{"compound": "F6K3Mo", "space_group": "Fm-3m", "method": "DFT-PBEsol", "largest spin moment on one atom [μB]": 1.622}
{"compound": "BaPbZr2O6", "space_group": "Amm2", "method": "MACE-MPA-0+D3(BJ) (machine-learned potential)", "volume [Å³ per atom]": 15.0}
{"compound": "AgAl2Co", "space_group": "P4/mmm", "method": "PET-OMat-S (machine-learned potential)", "volume [Å³ per atom]": 14.1}
{"compound": "ordered Sn0.5Ge0.5S", "space_group": "Pmn2_1", "system": "shear strain of +5.4% between the [001] and [100] directions", "method": "DFT (LDA)", "remark": "doubtful: the k-points may have missed a band edge, or a crossing of bands", "mean electron effective mass [electron masses]": 0.24}
{"compound": "wurtzite ZnTe", "space_group": "P63mc", "experiment": "ZnTe (P63mc): band gap 2.3 eV (nanostructure, micro-photoluminescence of single nanowires at room temperature)", "method": "DFT-PBEsol", "computed band gap [eV]": 1.30}
{"compound": "Zr2AlN", "space_group": "P63/mmc", "system": "+1% biaxial strain in the (0001) plane", "method": "DFT-PBEsol", "density of states within about 0.2 eV of the Fermi level [states/eV per atom]": 0.384}
{"compound": "Mn2Zr Laves phase", "system": "+1.5% strain along the [11-20] axis, no transverse cell relaxation", "method": "PET-OMat-S (machine-learned potential)", "energy relative to the unstrained cell [meV/atom]": 1.550, "uniaxial stress, positive in tension [GPa]": 2.249}
{"compound": "MoTaW6", "space_group": "P2/m", "method": "DFT-PBEsol", "density of states within about 0.2 eV of the Fermi level [states/eV per atom]": 0.426}